{"compound": "MgSn5Te6", "space_group": "No. 12", "system": "Au substituting for Sn (site 2 of 3), 1 in 15", "method": "hybrid DFT (HSE06)", "calculated max. energy gap near EF [eV]": 0.237, "calculated electronic gap between occupied and empty levels [eV]": 0.000}
{"compound": "HgAlSCl", "space_group": "No. 156", "system": "Ag substituting for Hg, 1 in 9", "method": "SG4", "calculated max. energy gap near EF [eV]": 0.596, "calculated electronic gap between occupied and empty levels [eV]": 0.000}
{"compound": "SrAlNbO5", "space_group": "No. 15", "method": "DD-RSH-CAM", "calculated max. energy gap near EF [eV]": 6.244, "calculated electronic gap between occupied and empty levels [eV]": 6.244}
{"compound": "ZnMoO4", "space_group": "C2/m", "system": "neutral Kr interstitial, 24-atom cell", "method": "hybrid DFT (HSE06)", "calculated max. energy gap near EF [eV]": 4.773, "calculated electronic gap between occupied and empty levels [eV]": 4.773, "expt.": "undoped ZnMoO4 (wolframite, P2/c): band gap 3.22 eV"}
{"compound": "HfTi2GeO8", "space_group": "Cm", "method": "hybrid DFT (HSE06)", "calculated max. energy gap near EF [eV]": 4.277, "calculated electronic gap between occupied and empty levels [eV]": 4.277}
{"compound": "CsH2N", "space_group": "No. 1", "method": "hybrid DFT (HSE06)", "calculated max. energy gap near EF [eV]": 3.106, "calculated electronic gap between occupied and empty levels [eV]": 3.106}
{"compound": "K2LiBO3", "space_group": "No. 5", "method": "DSH", "calculated max. energy gap near EF [eV]": 8.213, "calculated electronic gap between occupied and empty levels [eV]": 8.213}
{"compound": "Ba2SrHf2O7", "space_group": "No. 139", "method": "DD-r²SCANH", "calculated max. energy gap near EF [eV]": 6.113, "calculated electronic gap between occupied and empty levels [eV]": 6.113}
{"compound": "skippenite (Bi2Se2Te)", "space_group": "R-3m", "system": "Ta substituting for Bi, 1 in 14", "method": "hybrid DFT (HSE06)", "calculated max. energy gap near EF [eV]": 1.328, "expt.": "undoped Bi2Se2Te (alloy, R-3m): band gap 0.25 eV (ARPES at 10-80 K)"}
{"compound": "Ge7Si9", "space_group": "Cm", "system": "P substituting for Si (site 9 of 9), 1 in 27", "method": "hybrid DFT (HSE06)", "calculated max. energy gap near EF [eV]": 0.906, "calculated electronic gap between occupied and empty levels [eV]": 0.000}
{"compound": "beta-silver aluminum oxide", "system": "Ru substituting for Ag, 1 in 8", "method": "RS-DDH", "remark": "doubtful: the moment doesn't fit the electron count, so bands are partly filled on this k-mesh", "calculated max. energy gap near EF [eV]": 0.621, "calculated electronic gap between occupied and empty levels [eV]": 0.000, "cell spin magnetic moment [Bohr magnetons]": 3.25, "largest local spin magnetic moment μ_spin [Bohr magnetons]": 2.440, "expt.": "undoped AgAlO2 (Pna21): band gap 2.95 eV (powder)"}
{"compound": "CuInW2O8", "space_group": "No. 3", "system": "neutral W interstitial, 24-atom cell", "method": "hybrid DFT (HSE06)", "calculated max. energy gap near EF [eV]": 1.219, "calculated electronic gap between occupied and empty levels [eV]": 1.219, "cell spin magnetic moment [Bohr magnetons]": 2}